Calculated properties

H2SeO3 (space group P1), at 2 GPa by PBE0@PBE -> theoretical Eg^dir 7.033 eV
In4PAs2Sb (space group Pmm2), -1.2% biaxial strain in the (001) plane by DFT-PBEsol -> atomic volume 29 A^3/atom
simple cubic germanium by MACE-MPA-0 (machine-learned potential) -> Voigt–Reuss–Hill shear modulus 27.48 GPa, E_VRH 71.99 GPa, C11 150.3 GPa, C12 19.48 GPa, C44 13.99 GPa, Poisson's ratio from the Hill-averaged bulk and shear moduli 0.310 [measured: Ge (Fd-3m): shear modulus 54.6 GPa, Young's modulus 130 GPa, Poisson's ratio 0.207 (isotropic average of measured elastic constants)]
Zr₄Al₂CN (space group P-3m1, no. 164) by DFT-PBE -> ρ 5.449 g/cm^3, mean NN distance 2.463 Å, unit cell dimension a 3.293 Å, cell parameter along the c axis 14.44 Å, average Zr-site bond length (3 nearest neighbors) 2.282 Å